Simulation summary

Within the learned potential PET-OMATPES, at its own relaxed structure and not DFT's, AuVO4 (space group P-1) is found to have a mean atomic volume of the MLFF-optimized structure of 11.98 Å³ per atom, a MLIP formation energy (MLIP-relaxed structures) of -1.383 eV/atom and a MLIP energy above competing phases (MLIP-relaxed structures) of 55 meV atom⁻¹.

AuIrO3 (space group P2/m) was studied in the learned potential PET-MAD, at its own relaxed structure and not DFT's, where its mean atomic volume of the MLFF-optimized structure equals 12.72 Å³ per atom, its MLIP formation energy (MLIP-relaxed structures) equals -0.568 eV/atom and its MLIP energy above competing phases (MLIP-relaxed structures) equals 49 meV atom⁻¹.

Within the learned potential PET-MAD, at its own relaxed structure and not DFT's, LaBiZnO4 (space group Ama2) is found to have a mean atomic volume of the MLFF-optimized structure of 14.96 Å³ per atom, a MLIP formation energy (MLIP-relaxed structures) of -2.147 eV/atom and a MLIP energy above competing phases (MLIP-relaxed structures) of 146 meV atom⁻¹.

Within the learned potential PET-MAD, at its own relaxed structure and not DFT's, Ba3Bi4 (space group Cmcm) is found to have a mean atomic volume of the MLFF-optimized structure of 39.93 Å³ per atom, a MLIP formation energy (MLIP-relaxed structures) of -0.986 eV/atom and a MLIP energy above competing phases (MLIP-relaxed structures) of 21 meV atom⁻¹.

Within the learned potential PET-MAD, at its own relaxed structure and not DFT's, CuS (space group R-3m) is found to have a mean atomic volume of the MLFF-optimized structure of 17.32 Å³ per atom, a MLIP formation energy (MLIP-relaxed structures) of -0.180 eV/atom and a MLIP energy above competing phases (MLIP-relaxed structures) of 102 meV atom⁻¹. As measured, CuS (P63/mmc) has a volume of 17.04 Å³/atom (diffraction). As measured, CuS (hexagonal, P63/mmc) has a formation enthalpy of -53 kJ/mol.

Hf2SiO6 (space group C2/c) was studied in the learned potential PET-MAD, at its own relaxed structure and not DFT's, where its mean atomic volume of the MLFF-optimized structure equals 10.40 Å³ per atom, its MLIP formation energy (MLIP-relaxed structures) equals -3.489 eV/atom and its MLIP energy above competing phases (MLIP-relaxed structures) equals 84 meV atom⁻¹.

Within the learned potential PET-MAD, at its own relaxed structure and not DFT's, MoGa4 (space group Cmmm) is found to have a mean atomic volume of the MLFF-optimized structure of 17.93 Å³ per atom, a MLIP formation energy (MLIP-relaxed structures) of 0.172 eV/atom and a MLIP energy above competing phases (MLIP-relaxed structures) of 344 meV atom⁻¹.

Within the learned potential PET-MAD, at its own relaxed structure and not DFT's, SbSe2 (space group C2/m) is found to have a mean atomic volume of the MLFF-optimized structure of 29.90 Å³ per atom, a MLIP formation energy (MLIP-relaxed structures) of -0.234 eV/atom and a MLIP energy above competing phases (MLIP-relaxed structures) of 2 meV atom⁻¹.

Ba3WP4 (space group P-421c) was studied in the learned potential PET-MAD, at its own relaxed structure and not DFT's, where its mean atomic volume of the MLFF-optimized structure equals 30.16 Å³ per atom, its MLIP formation energy (MLIP-relaxed structures) equals -1.014 eV/atom and its MLIP energy above competing phases (MLIP-relaxed structures) equals 79 meV atom⁻¹.

Within the learned potential PET-MAD, at its own relaxed structure and not DFT's, InGeTe2 (space group P-3m1) is found to have a mean atomic volume of the MLFF-optimized structure of 31.33 Å³ per atom, a MLIP formation energy (MLIP-relaxed structures) of -0.227 eV/atom and a MLIP energy above competing phases (MLIP-relaxed structures) of 86 meV atom⁻¹.

Within the learned potential PET-MAD, at its own relaxed structure and not DFT's, LaS2 (space group P1) is found to have a mean atomic volume of the MLFF-optimized structure of 25.45 Å³ per atom, a MLIP formation energy (MLIP-relaxed structures) of -1.998 eV/atom and a MLIP energy above competing phases (MLIP-relaxed structures) of 156 meV atom⁻¹. As measured, LaS2 (Pnma) has a volume of 22.93 Å³/atom (diffraction). As measured, LaS2 (phase not stated) has a formation enthalpy of -148.3 kcal/mol (298 K).

MgPtP (space group R-3m) was studied in the learned potential PET-MAD, at its own relaxed structure and not DFT's, where its mean atomic volume of the MLFF-optimized structure equals 18.61 Å³ per atom, its MLIP formation energy (MLIP-relaxed structures) equals -0.570 eV/atom and its MLIP energy above competing phases (MLIP-relaxed structures) equals 284 meV atom⁻¹.

Within the learned potential PET-MAD, at its own relaxed structure and not DFT's, La2PdSiO6 (space group P-1) is found to have a mean atomic volume of the MLFF-optimized structure of 15.81 Å³ per atom, a MLIP formation energy (MLIP-relaxed structures) of -2.827 eV/atom and a MLIP energy above competing phases (MLIP-relaxed structures) of 180 meV atom⁻¹.

Within the learned potential PET-MAD, at its own relaxed structure and not DFT's, Nb2Te3 (space group P21/m) is found to have a mean atomic volume of the MLFF-optimized structure of 25.41 Å³ per atom, a MLIP formation energy (MLIP-relaxed structures) of -0.548 eV/atom and a MLIP energy above competing phases (MLIP-relaxed structures) of 11 meV atom⁻¹.

Within the learned potential PET-MAD, at its own relaxed structure and not DFT's, Ag2O (space group Pnnm) is found to have a mean atomic volume of the MLFF-optimized structure of 15.33 Å³ per atom, a MLIP formation energy (MLIP-relaxed structures) of -0.039 eV/atom and a MLIP energy above competing phases (MLIP-relaxed structures) of 114 meV atom⁻¹. In experiments on Ag2O (Pn-3m), the volume is 17.50 Å³/atom (diffraction). In experiments on Ag2O (phase not stated), the formation enthalpy is -31 kJ/mol, or -0.107 eV/atom (from decomposition to the elements).

Ti2Mo5 (space group R-3m) was studied in the learned potential PET-MAD, at its own relaxed structure and not DFT's, where its mean atomic volume of the MLFF-optimized structure equals 15.88 Å³ per atom, its MLIP formation energy (MLIP-relaxed structures) equals -0.156 eV/atom and its MLIP energy above competing phases (MLIP-relaxed structures) equals 15 meV atom⁻¹.